| Crystal | Space group | System | Theory | Remark | Result | measured |
|---|---|---|---|---|---|---|
| Ga2Al4PAs5 | Cm | - | PBEsol | - | E_form -0.4 eV atom⁻¹ | - |
| CdZnS2 | P3m1 | -1.2% biaxial strain in the (0001) plane | PBE | - | εzz (z normal to the (0001) plane) 0.828 % | - |
| LaPb2TaO6 | R3 | R3 order with 59% unlike pairs | PBE | - | volume per atom 16 Å3/atom | - |
| HfZrTi2O8 | C222 | +4.5% biaxial strain in the (001) plane, other dimensions held | PW91 | doubtful | electron effective mass 0.93 m₀ | - |
| L12 TiPd3 | Pm-3m | on the lattice of FePd3 | r2SCAN+rVV10 | - | mean magnitude of the group velocity on the Fermi surface 2.884 10⁵ m/s | - |
| RbGaCuN2 | P-4m2 | +1% uniaxial strain along [001] | PBE | - | density of states within about 0.2 eV of the Fermi energy 0.791 states/eV per atom; elastic strain energy 0.815 meV atom⁻¹; σ_uniaxial (tensile > 0) 0.617 GPa | - |
| TiTaWVC2 | Pm | +2.25% uniaxial strain along [100], other dimensions held | PBE | - | density of states within about 0.4 eV of the Fermi energy 0.500 states/eV per atom; elastic strain energy 8.237 meV atom⁻¹; σ_uniaxial (tensile > 0) 9.531 GPa | - |
| Ca2PbSnF8 | P4mm | - | PBE+D3(BJ) | - | volume per atom 15 Å3/atom | - |
| KTiPI | R3m | - | LDA | - | density of states within about 0.2 eV of the Fermi energy 0.655 states/eV per atom; mean magnitude of the group velocity on the Fermi surface 1.115 10⁵ m/s; DOS spin polarization near EF 73.29 %; maximum local spin moment 0.655 Bohr magnetons | - |
| perovskite Ti3AlC | - | - | r²SCAN | - | density of states within about 0.2 eV of the Fermi energy 0.573 states/eV per atom | - |
| MoZrN2 | P-6m2 | - | MACE-MPA-0 (machine-learned potential) | doubtful: it relaxed to a cell whose proportions differ from the given one's by over 8% | volume per atom 11 Å3/atom | - |
| Sb2Te3 | R-3m | +1.5% uniaxial strain along [11-20] | PBE+D3(BJ) | without LO-TO splitting | highest optical phonon frequency at Γ 166 1/cm | unstrained Sb2Te3 (rhombohedral, R-3m): highest zone-centre phonon = 165 cm⁻¹ (Raman spectroscopy) |